DFT results

[PBEsol] TiW (space group Cmmm), -3% biaxial strain in the (001) plane: maximum first-shell bond length around tungsten = 2.745 Å, (001) out-of-plane strain = 3.289 %
[PET-OMAD-S (machine-learned potential)] GaAlAsBi (space group Pmm2), -1% uniaxial strain along [001]: V/N = 27.0 Å^3/atom
[PBEsol] ordered Sn0.375Ge0.375Si0.25 (space group P3m1), at 3 GPa: V/N = 24.9 Å^3/atom
[non-SCC DFTB (tight binding)] Si2C3 (space group R3m), at 6 GPa: V/N = 10.2 Å^3/atom
[SCAN] NiTeSe (space group P3m1): density of electronic states g(E) within roughly 0.2 eV on either side of the Fermi level = 0.447 states/eV per atom, average Fermi velocity = 5.709 10⁵ m/s
[HSE06@PBE] SnGeSi2O8 (space group P3): calculated band gap = 4.75 eV
[PBEsol] tin zinc telluride SnZnTe2 (space group R-3m): V/N = 26.5 Å^3/atom
[revPBE+D3(BJ)] rubidium silver oxide RbAgO (space group I4/mmm), biaxially strained by -1% in the (001) plane: calculated lowest direct band-gap energy E_dir = 1.655 eV
[MACE-MPA-0 (machine-learned potential)] lithium calcium gallium oxide LiCa2GaO4 (space group P4/mmm) (remark: without LO-TO splitting): top zone-centre optical mode = 560 cm^-1
[PBEsol] titanium nitride (space group Fm-3m), with the lattice vectors of ZrN: C44 = 125.5 GPa, ν (Hill average) = 0.134, isotropic aggregate VP = 6.679 km s⁻¹, vt (polycrystal) = 4.343 km s⁻¹, Debye temperature from elastic constants = 619.7 K; vs measured: unstrained TiN (B1, Fm-3m): Debye temperature = 636 K (calorimetric, computed per mole of metal atoms only, low-temperature specific heat); unstrained TiN (cubic, Fm-3m): Poisson's ratio = 0.19
[PBEsol] Zr2NbCN2 (space group Cm), Cm site ordering, fraction of unlike pairs = 56%: volumetric mass density = 6.973 g/cm^3, mean distance to the closest neighbouring atom = 2.162 Å, cell parameter a = 10.59 Å, cell length b = 6.008 Å, lattice parameter c = 5.355 Å, lattice parameter β (conventional cell) = 118.2 degrees
[revPBE] θ-tantalum nitride, [1-100] axis strained uniaxially by +2.4%: density of electronic states g(E) within roughly 0.2 eV on either side of the Fermi level = 0.027 states/eV per atom, elastic strain energy = 10.37 meV per atom, uniaxial stress (tension positive) = 12.66 GPa
[PBEsol] InAl3PAs3 (space group Pm), [001] axis strained uniaxially by -0.8%: average electron effective mass = 0.28 mₑ
[HSE06@PBE] rhombohedral rubidium germanium iodide: calculated lowest direct band-gap energy E_dir = 1.237 eV
[MACE-MPA-0+D3(BJ) (machine-learned potential)] cesium silver indium chloride double perovskite, [111] axis strained uniaxially by -1%: V/N = 29.2 Å^3/atom; vs measured: unstrained Cs2AgInCl6 (Fm-3m): volume = 28.68 Å³/atom (213 K, diffraction)
[PBE] L12 SnPt3: V/N = 16.7 Å^3/atom; vs measured: volume = 16.00 Å³/atom (diffraction)